Calculated properties

With PBE+U, we obtain for triclinic VCr₆Mn₅O₁₆ in P1, no. 1 a unit cell dimension a of 6.054 angstrom, a b of 6.071 angstrom and a unit-cell edge length c of 10.53 angstrom. With GGA-PBE, we obtain for BaK2S2 in P-3m1 an elastic stiffness c33 of 30.70 GPa, an elastic stiffness c44 of 15.79 GPa, a polycrystalline Poisson's ratio ν (Hill average) of 0.279, a longitudinal wave speed cL in a polycrystal of 3.897 km/s, a transverse acoustic velocity vT in polycrystalline form of 2.157 km/s and an elastic Debye temperature θD of 222.3 K. Calculations on rhombohedral MgBaS₂ in R-3m, no. 166 with GGA-PBE yield a cell volume per atom of 25.0 Å³/atom. When CdF2 (Fm-3m) is measured, the volume is 13.03 Å³/atom (diffraction). Calculations on fluorite cadmium(II) fluoride in Fm-3m, no. 225 with PBE+D3 yield a cell volume per atom of 13.6 Å³/atom. Calculations on monoclinic Ga₂PAs in Cm, no. 8 with GGA-PBE (remark: doubtful: it includes the strain energy of another functional's geometry) yield an E_f of -0.36 eV/atom. Calculations on tetragonal PbTa₂SiGe₄ in P-42m, no. 111 (+1% biaxial strain in the (001) plane) with PET-MAD-S 1.6 (machine-learned potential) yield an energy difference ΔE with respect to the unstrained lattice of 0.715 meV per atom and an average in-plane normal stress (+ tensile, − compressive) of 0.416 GPa. With r²SCAN, we obtain for rhombohedral SbAlPAs in R3m, no. 160 an electronic density of states near the Fermi level (within about 0.2 eV) of 0.106 states/eV per atom. With GGA-PBEsol, we obtain for a sheet of BiSbTe3 (+0.8% biaxial strain in its plane) an energy difference ΔE with respect to the unstrained lattice of 0.916 meV per atom and a mean in-plane 2D stress (positive = tensile) of 0.578 N/m. Calculations on rhombohedral Sn₃SiO₈ in R-3, no. 148 (+0.5% biaxial strain in the (0001) plane) with GGA-PBEsol yield an electron band mass of 0.17 mₑ. With r²SCAN, we obtain for cubic V₃SnO₄F₆ in Fm-3m, no. 225 a magnetic moment per atom of 0.23 μB/atom. With MACE-MPA-0 (machine-learned potential), we obtain for monoclinic YTaO₄ (yttrium tantalate) in C2/m, no. 12 a bulk modulus B of 143 GPa. With PET-OMat-S (machine-learned potential), we obtain for rhombohedral SnTiBiNaO₆ in R3, no. 146 (-3% uniaxial strain along [11-20]) a cell volume per atom of 12.6 Å³/atom. In experiments on MgFe2O4 (Fd-3m), the saturation moment per atom is 0.157 μB (spinel, 0 K). Calculations on cubic MgFe₂O₄ (magnesium ferrite) in Fd-3m, no. 227 with LDA (remark: not the ground state) yield a magnetic moment per atom of 1.39 μB/atom. Calculations on ScCu2GaO4 in C2/m (on the lattice of ScCu2InO4) with GGA-PBEsol yield an average nearest-neighbor distance of 1.925 angstrom and an avg. NN distance at the Ga site (6 neighbors) of 2.088 angstrom. Experimentally, V3Si (Pm-3n) has a = 4.722 Å (A15, with 0.25% Fe, Mn) and a density of 5.69 g/cm³ (A15, X-ray density, fast-neutron irradiated, 22.2e18 cm-2, from lattice parameter). With GGA-PBEsol, we obtain for A15 trivanadium silicide in Pm-3n, no. 223 a unit cell dimension a of 4.651 angstrom, a theoretical density of 5.971 g/cm3, an average nearest-neighbor distance of 2.394 angstrom, a shortest V–neighbor distance in the first coordination shell of 2.326 angstrom and a longest center-to-vertex distance in the V coordination polyhedron of 2.848 angstrom. With GGA-PBE, we obtain for zircon-type hafnium orthosilicate a calculated minimum vertical band gap of 5.988 eV. With PBE+D3(BJ), we obtain for Mg3Al2N4 in C2/c (-3% uniaxial strain along [001]) an energy difference ΔE with respect to the unstrained lattice of 3.764 meV per atom and a uniaxial stress σ (positive in tension) of -3.502 GPa. Calculations on monoclinic FeBi₂TiO₆ in C2/m, no. 12 with GGA-PBEsol yield an electronic density of states near the Fermi level (within about 0.2 eV) of 0.475 states/eV per atom and a spin polarisation near the Fermi level of -54.17 %. Calculations on L12 Pt₃Lu with GGA-PBEsol yield an electronic density of states near the Fermi level (within about 0.2 eV) of 0.675 states/eV per atom, a mean Fermi speed of 3.938 10⁵ m/s, a direction-averaged Drude plasma frequency of 4.900 eV and a ρ × λ (directional average) of 10.36 10⁻¹⁶ Ω m². Calculations on AuCuSn2 in P-31m (+1.2% uniaxial strain along [1-100]) with PET-OMat-S (machine-learned potential) yield an energy difference ΔE with respect to the unstrained lattice of 0.828 meV per atom and a uniaxial stress σ (positive in tension) of 0.971 GPa. Experimentally, ZnSe (F-43m) has a volume of 22.55 Å³/atom (diffraction). With PBE+D3, we obtain for hexagonal ZnSe (zinc(II) selenide) in P6₃mc, no. 186 a cell volume per atom of 22.9 Å³/atom. With r²SCAN, we obtain for rhombohedral Al₂YLaO₆ in R32, no. 155 (+1.2% uniaxial strain along [11-20]) (remark: doubtful: the cells may differ in a second way, such as a distortion that only some of them made, so their differences needn't come from the stated change) a lowest optical phonon frequency at Γ (imaginary shown as negative) of -85.82 cm⁻¹ and a relative permittivity εr (electronic contribution, averaged over directions) of 4.154. With EAM (force field), we obtain for L10 AgAu (-3% uniaxial strain along [100]) (remark: without LO-TO splitting) a highest-frequency Γ mode without LO–TO splitting of 155 cm⁻¹. With PET-OMat-S (machine-learned potential), we obtain for rhombohedral TaHfCSi in R3m, no. 160 a lowest optical phonon frequency at Γ (imaginary shown as negative) of 112.7 cm⁻¹.